When Pt4CoCuAl6 (I4/mmm) is calculated with DFT-LDA, the theoretical E$_{gap}$ is 0.00 eV. When trigonal Au1 Ga3 Sc2 (P3m1) is calculated with PET-MAD-S 1.6 (machine-learned potential) (remark: without LO-TO splitting), the highest phonon wavenumber at q = 0 (without LO–TO splitting) is 242 cm^-1. When Ni (Fm-3m) is measured, the volume is 10.94 Å³/atom (293 K, diffraction). We ran EAM (force field) on rhombohedral Ni (R$\bar{3}$m) and found that its volume per atom is 11.0 Å³ per atom. In experiments on Ag1 Ga1 Se2 (I-42d), the volume is 24.26 Å³/atom (diffraction). When orthorhombic Ag1 Ga1 Se2 (Ama2) is calculated with r²SCAN, the volume per atom is 25.2 Å³ per atom.